Computed values

According to r2SCAN, rhombohedral Mg2AgAl3 (space group R-3m) has a real dielectric function ε_1(633 nm) of -22 and an imaginary permittivity ε″ at 633 nm of 24.

At the r2SCAN level, monoclinic ordered Hf0.5Ti0.5Au3 (space group C2/m) shows a calculated energy gap of 0.0 eV.

According to r2SCAN, cubic MnNiAs (space group F-43m) has a CIE L* of 68, an a* value of 2, a CIELAB b* (+ yellow, − blue) of -5 and a chroma in the CIE L*a*b* colour space of 6.

At the r2SCAN+U level, monoclinic Ba3FeGe5O14 (space group C2) shows an avg. Bader vol. (Ba) of 24.1 Å³, an avg. Bader vol. (Fe) of 9.8 Å³, an avg. Bader vol. (Ge) of 8.0 Å³ and an avg. Bader vol. (O) of 15.3 Å³.

At the r2SCAN level, hexagonal YScPt4Ga2 (space group P-6m2) shows a small-sphere absorption in water over the 400–700 nm range of 19 μm²/μm³ and a small-sphere absorption in water over the 700–1350 nm range of 6.0 μm²/μm³.

According to r2SCAN+rVV10, monoclinic TiSbS4 (space group C2/m) has an imaginary dielectric function ε_2 (interband only) at 3 eV of 4.4 and an imaginary dielectric function ε_2 (interband only) at 5 eV of 13.

At the r2SCAN level, monoclinic MgIn4 (space group C2) shows an occupation n_5s per In atom of 1.3, a mean energy of the filled indium 5s states measured from the Fermi level of -4.95 eV, an occupation n_5p per In atom of 2.0 and a mean energy of the filled indium 5p states measured from the Fermi level of -3.20 eV.

As measured, C10H8FNO4 (P-1) has a volume of 10.18 Å³/atom (293 K, diffraction). At the r2SCAN+rVV10 level, triclinic C10H8FNO4 (space group P-1) shows an atomic volume of 9 Å³/atom.